Computed values

When the (100) surface of InGaP2 in Pmn21 (6.0 Å film) is calculated with DFT (LDA), the ionization energy is 5.71 eV. We ran r²SCAN+rVV10 on a neutral N-site vacancy (next to 4 Ta and 2 W) in TaWN<sub>2</sub> in Pmm2 (32-atom supercell) and found that its density of states within about 0.4 eV of the Fermi level is 0.326 states/eV per atom. We ran DFT (PBEsol) on the (001) surface of Y5Ru2 in C2/c (7.1 Å film) and found that its surface energy is 1.37 J/m2. We ran DFT (PBE) on a neutral P-site vacancy in In<sub>4</sub>P<sub>3</sub>N in P-43m (32-atom supercell) and found that its mean outward shift of the defect site's first shell of neighbours is -0.191 Å and its largest shift of a host atom is 0.236 Å. When a (11-20)-oriented surface of TiO<sub>2</sub> in P6<sub>2</sub>22 (slab thickness = 6.7 Å) is calculated with DFT (PBE), the computed band gap is 2.68 eV. Measurements on bulk TiO2 (anatase, I41/amd) find a band gap of 3.2 eV (bulk). When ordered Sn<sub>0.5</sub>Ge<sub>0.5</sub> in Imm2 is calculated with revPBE (remark: doubtful: it includes the strain energy of another functional's geometry), the energy of formation is 0.07 eV/atom. We ran SevenNet-l3i5+D3(BJ) (machine-learned potential) on a sheet of CeZrO2S2 in R3m (1 layer) and found that its energy of formation is -2.48 eV/atom. We ran DFT (PBEsol) on a (110)-oriented surface of TiWRh<sub>2</sub> in P4/mmm (slab thickness = 7.9 Å) and found that its density of states within about 0.2 eV of the Fermi level is 0.981 states/eV per atom. When a neutral S vacancy in CdMnSSe in R3m (32-atom cell) is calculated with DFT (PBEsol), the mean outward shift of the defect site's first shell of neighbours is -0.151 Å and the largest shift of a host atom is 0.454 Å. When ferroelectric LiTaO3 in R3c is calculated with PET-OMat-S (machine-learned potential), the volume is 10.8 Å³/atom. In experiments on LiTaO3 (R3c), the volume is 10.57 Å³/atom (293 K, diffraction). We ran HSE06@PBE on the (11-20) surface of Cd2SSe in P3m1 (8.6 Å film) and found that its computed smallest direct gap is 2.456 eV. We ran DFT (PBE) on the (101) surface of NiIn2 in I4/mcm (10.5 Å film) and found that its work function is 4.16 eV. When a (11-20)-oriented surface of GeC<sub>5</sub> in P3m1 (slab thickness = 8.3 Å) is calculated with SCAN, the computed band gap is 0.64 eV. We ran WC on a (001)-oriented surface of alpha-cristobalite SiO<sub>2</sub> (slab thickness = 7.0 Å) (remark: doubtful: it includes the strain energy of another functional's geometry) and found that its surface energy is 2.01 J/m2. Measurements on SiO2 (amorphous) find a mean surface energy of 0.26 J/m² (296 K, total surface energy, anhydrous, heat of solution). When substitutional Bi on the Ge site in YAl<sub>2</sub>Ge<sub>2</sub> in P-3m1 (1 in every 12 substituted) is calculated with DFT (PBE), the density of states within about 0.4 eV of the Fermi level is 0.323 states/eV per atom. When a sheet of LaZrBr2 in R3m (3 layers) is calculated with PBE+D3(BJ), the cleavage energy is 0.34 J/m2. When substitutional O on the N site (site 3 of 4) in α-Si<sub>3</sub>N<sub>4</sub> (1 in every 16 substituted) is calculated with DFT (PBE), the computed widest gap near the Fermi level is 2.567 eV and the computed gap between filled and empty levels is 0.000 eV. Experiment gives undoped Si3N4 (P31c) an optical gap of 5.6 eV (powder, diffuse reflectance edge). When substitutional Pb on the In site (next to 3 P and 1 Sb) in ordered In<sub>0.5</sub>Al<sub>0.5</sub>P<sub>0.5</sub>Sb<sub>0.375</sub>As<sub>0.125</sub> in R3m (1 in every 8 substituted) is calculated with PBEsol+D3 (remark: doubtful: it includes the strain energy of another functional's geometry), the substitution energy is 1.28 eV. We ran DFT (LDA) on Ti<sub>6</sub>CP<sub>5</sub> in P2/m and found that its density of states within about 0.4 eV of the Fermi level is 0.555 states/eV per atom. When In<sub>3</sub>Sn in Fm-3m is calculated with DFT (PBEsol) (remark: doubtful), the density of states within about 0.4 eV of the Fermi level is 0.436 states/eV per atom. When the (11-20) surface of CuPt-ordered Ga2AsSb in R3m (4.2 Å film) is calculated with DFT (LDA), the electron affinity is 3.91 eV. We ran DFT (r2SCAN) on ordered Zr<sub>0.25</sub>Ti<sub>0.75</sub>N in R-3m and found that its density of states within about 0.2 eV of the Fermi level is 0.397 states/eV per atom. When LaIr3 in C2/m is calculated with DFT (PBEsol), the lattice constant a is 9.258 Å, the lattice constant b is 5.345 Å and the lattice constant c is 9.318 Å. We ran DFT (PBE) on a neutral N-site vacancy (site 1 of 5) in GaB<sub>5</sub>N<sub>5</sub>P in P3m1 (pure-element reservoirs, 48-atom supercell) and found that its defect formation energy is 3.24 eV.